Computed values

Compound & Symmetry & Method & Volume [Å³ per atom] & experimental value \\
\hline
tetragonal CdHgTe$_2$ & P4/mmm & LDA & 26 & - \\
FeCo2Ni3Pd2 & Pm & PBEsol & 12 & - \\
trigonal TiO$_2$ (titanium(IV) oxide) & P3$_1$21 & r²SCAN & 20 & TiO2 (P42/mnm): volume = 10.41 Å³/atom (diffraction) \\
rhombohedral Ga$_2$ScInO$_6$ & R3 & r²SCAN & 11 & - \\
monoclinic Hf$_3$Zr$_3$N$_6$SO$_2$ & Cm & PBEsol & 12 & - \\
orthorhombic K$_2$NiAs$_2$ & Cmcm & PET-OMat-S (machine-learned potential) & 27 & volume = 26.32 Å³/atom (diffraction) \\
monoclinic Sn$_2$SiGe$_3$ & Cm & PET-MAD-S 1.6 (machine-learned potential) & 26 & - \\
D019 Fe3Ge & P63/mmc & PBEsol & 12 & volume = 12.21 Å³/atom (diffraction) \\
orthorhombic Cd$_4$Se$_2$STe & Pmm2 & LDA & 27 & - \\
rhombohedral GaAl$_4$P$_5$ & R3m & PET-OMAD-S (machine-learned potential) & 20 & - \\
NiFe & C2/m & PBE & 11 & NiFe (P4/mmm): volume = 11.49 Å³/atom (diffraction) \\
wurtzite AlP & P63mc & PBE & 21 & - \\